Compound & Symmetry & Theory & Remark & Highest phonon wavenumber at q = 0 (without LO–TO splitting) [cm^-1] & experiment \\
\hline
MgCdF4 & Cmc21 & DFT (r2SCAN) & without LO-TO splitting & 612 & - \\
Nb$_{2}$B$_{2}$O$_{7}$(C$_{2}$O$_{4}$) & Cm & r2SCAN+rVV10 & without LO-TO splitting & 1732 & - \\
CsSi$_{4}$(SeH)$_{3}$Se$_{7}$ & R3 & r2SCAN+rVV10 & without LO-TO splitting & 1857 & - \\
YAlF$_{6}$ & R$\bar{3}$ & DFT (r2SCAN) & without LO-TO splitting & 641 & - \\
Th$_{2}$SiO$_{6}$ & C2 & r2SCAN+rVV10 & without LO-TO splitting & 1018 & - \\
Ba$_{2}$ZnSi$_{2}$O$_{7}$ & C2/c & r2SCAN+rVV10 & without LO-TO splitting & 988 & - \\
layered perovskite Sm$_{2}$Ti$_{2}$O$_{7}$ & - & DFT (r2SCAN) & without LO-TO splitting & 816 & - \\
GaP & - & hybrid DFT (HSE06) & without LO-TO splitting & 362 & highest zone-centre phonon 365 cm⁻¹ (zincblende, quoted experimental phonon frequency) \\
CsCl-type NaCl & - & r2SCAN+rVV10 & without LO-TO splitting & 109 & NaCl (Fm-3m): highest zone-centre phonon 164 cm⁻¹ (film, far-infrared transmission) \\
Ba2ZnWO6 & Fm-3m & hybrid DFT (HSE06) & without LO-TO splitting & 837 & highest zone-centre phonon 822 cm⁻¹ (powder, Raman) \\
Be$_{2}$SbI & I$\bar{4}$2d & r2SCAN+rVV10 & without LO-TO splitting & 590 & - \\
LiGeBr$_{3}$ & P6$_{3}$ & r2SCAN+rVV10 & without LO-TO splitting & 303 & - \\
CsBe$_{4}$(BO$_{3}$)$_{3}$ & Pnma & DFT (r2SCAN) & without LO-TO splitting & 1495 & - \\
Pb$_{2}$Fe(CN)$_{6}$ & P$\bar{3}$ & r2SCAN+rVV10 & without LO-TO splitting & 2166 & - \\
Cs2Li2TiO4 & P-1 & hybrid DFT (HSE06) & without LO-TO splitting & 787 & - \\
K2PbF6 & P31c & DFT (r2SCAN) & without LO-TO splitting & 505 & - \\